{"compound": "orthorhombic Cu2 La1 Ni3", "space_group": "Cmmm", "method": "DFT (r2SCAN)", "lattice constant a [Å]": 5.008, "unit-cell edge length b [Å]": 8.594, "unit-cell parameter c [Å]": 4.021, "volumetric mass density [g/cm^3]": 8.482, "mean nearest-neighbor separation [Å]": 2.516}
{"compound": "tetragonal C4 N4 Pt1 Zn1", "space_group": "P42/mcm", "method": "DFT (r2SCAN)", "lattice constant a [Å]": 5.361, "unit-cell parameter c [Å]": 13.42, "volumetric mass density [g/cm^3]": 3.140, "mean nearest-neighbor separation [Å]": 1.316, "measured": "a = 5.359, c = 13.455 Å (single crystal, 291 K, single-crystal X-ray diffraction)"}
{"compound": "orthorhombic Cd4 S1 Se2 Te1", "space_group": "Pmm2", "method": "DFT (r2SCAN)", "lattice constant a [Å]": 4.380, "unit-cell edge length b [Å]": 4.381, "unit-cell parameter c [Å]": 12.27, "volumetric mass density [g/cm^3]": 5.413, "mean nearest-neighbor separation [Å]": 2.648}
{"compound": "tetragonal Hf1 O8 Pb1 Zr2", "space_group": "I-42m", "system": "external pressure of 5 GPa", "method": "DFT (r2SCAN)", "lattice constant a [Å]": 5.102, "unit-cell parameter c [Å]": 10.49, "volumetric mass density [g/cm^3]": 8.468, "mean nearest-neighbor separation [Å]": 2.074, "shortest O–X distance (X in the first shell) [Å]": 2.070, "distance from oxygen to the furthest atom in its first coordination sphere [Å]": 2.103}
{"compound": "orthorhombic Co1 Hf1 Zn1", "space_group": "Cmcm", "system": "+0.75% [100] uniaxial strain", "method": "DFT (r2SCAN)", "lattice constant a [Å]": 4.014, "unit-cell edge length b [Å]": 8.843, "unit-cell parameter c [Å]": 5.017, "volumetric mass density [g/cm^3]": 11.29, "mean nearest-neighbor separation [Å]": 2.557, "shortest Zn–X distance (X in the first shell) [Å]": 2.508}
{"compound": "Bi-I", "system": "+1.5% [1-100] uniaxial strain", "method": "DFT (r2SCAN)", "lattice constant a [Å]": 4.581, "unit-cell parameter c [Å]": 12.27, "volumetric mass density [g/cm^3]": 9.432, "mean nearest-neighbor separation [Å]": 3.073, "shortest Bi–X distance (X in the first shell) [Å]": 3.073, "distance from bismuth to the furthest atom in its first coordination sphere [Å]": 3.628, "measured": "unstrained Bi (A7, R-3m): density 9.8 g/cm³ (293 K); unstrained Bi (rhombohedral, R-3m): a = 4.546 Å"}
{"compound": "C54 TiGe2", "system": "biaxial ε_∥ = -1%, (100) plane", "method": "DFT (r2SCAN)", "lattice constant a [Å]": 5.067, "unit-cell edge length b [Å]": 8.539, "unit-cell parameter c [Å]": 8.645, "volumetric mass density [g/cm^3]": 6.859, "mean nearest-neighbor separation [Å]": 2.598, "shortest Ti–X distance (X in the first shell) [Å]": 2.598, "measured": "TiGe2 (Fddd): a = 8.611, b = 5.031, c = 8.789 Å (powder XRD, on the paper's own axes); unstrained TiGe2 (TiSi2 type, Fddd): density 6.69 g/cm³ (X-ray)"}
{"compound": "PdCuIn4", "space_group": "I422", "method": "DFT (r2SCAN)", "lattice constant a [Å]": 6.646, "unit-cell parameter c [Å]": 5.405, "volumetric mass density [g/cm^3]": 8.754, "mean nearest-neighbor separation [Å]": 2.791}
{"compound": "trigonal Si3 Sn1", "space_group": "P-3m1", "system": "+1.5% [0001] uniaxial strain", "method": "DFT (r2SCAN)", "lattice constant a [Å]": 4.017, "unit-cell parameter c [Å]": 13.58, "volumetric mass density [g/cm^3]": 3.553, "mean nearest-neighbor separation [Å]": 2.432, "shortest Si–X distance (X in the first shell) [Å]": 2.381, "distance from silicon to the furthest atom in its first coordination sphere [Å]": 2.638}
{"compound": "orthorhombic O5 Ta2", "space_group": "Cmmm", "system": "Cmmm starting structure", "method": "hybrid DFT (HSE06)", "lattice constant a [Å]": 3.836, "unit-cell edge length b [Å]": 13.02, "unit-cell parameter c [Å]": 3.849, "volumetric mass density [g/cm^3]": 7.634, "mean nearest-neighbor separation [Å]": 1.931, "shortest distance between tantalum and a neighbouring atom [Å]": 1.897, "measured": "O5 Ta2 (phase not stated): density 8.2 g/cm³ (printed as specific gravity)"}
{"compound": "orthorhombic La1 Pt2 Y1", "space_group": "Amm2", "method": "DFT (r2SCAN)", "lattice constant a [Å]": 4.525, "unit-cell edge length b [Å]": 3.877, "unit-cell parameter c [Å]": 10.80, "volumetric mass density [g/cm^3]": 10.83, "mean nearest-neighbor separation [Å]": 2.957}
{"compound": "monoclinic Ag1 In1 Se3 Zn1", "space_group": "Cm", "method": "DFT (r2SCAN)", "lattice constant a [Å]": 13.93, "unit-cell edge length b [Å]": 4.155, "unit-cell parameter c [Å]": 6.018, "volumetric mass density [g/cm^3]": 5.549, "mean nearest-neighbor separation [Å]": 2.500, "mean interatomic distance between selenium and its 4 nearest neighbouring atoms [Å]": 2.575}
{"compound": "trigonal Ca2 F6 Mg1", "space_group": "P-31m", "system": "+3% [0001] uniaxial strain", "method": "DFT (r2SCAN)", "lattice constant a [Å]": 5.575, "unit-cell parameter c [Å]": 4.537, "volumetric mass density [g/cm^3]": 2.970, "mean nearest-neighbor separation [Å]": 2.086, "shortest F–X distance (X in the first shell) [Å]": 2.038, "distance from fluorine to the furthest atom in its first coordination sphere [Å]": 2.258}
{"compound": "rhombohedral As1 B2 Sb1", "space_group": "R3m", "system": "-3% [1-100] uniaxial strain", "method": "DFT (r2SCAN)", "lattice constant a [Å]": 3.484, "unit-cell parameter c [Å]": 17.51, "volumetric mass density [g/cm^3]": 5.804, "mean nearest-neighbor separation [Å]": 2.101, "shortest As–X distance (X in the first shell) [Å]": 2.055, "distance from arsenic to the furthest atom in its first coordination sphere [Å]": 2.150}
{"compound": "tetragonal Al1 In1 Pd2", "space_group": "P4/mmm", "method": "DFT (r2SCAN)", "lattice constant a [Å]": 3.068, "unit-cell parameter c [Å]": 6.730, "volumetric mass density [g/cm^3]": 9.297, "mean nearest-neighbor separation [Å]": 2.683}
{"compound": "Heusler MgNi2In", "method": "DFT (r2SCAN)", "lattice constant a [Å]": 6.118, "volumetric mass density [g/cm^3]": 7.441, "mean nearest-neighbor separation [Å]": 2.649, "measured": "a = 6.167 Å (Cu2MnAl type)"}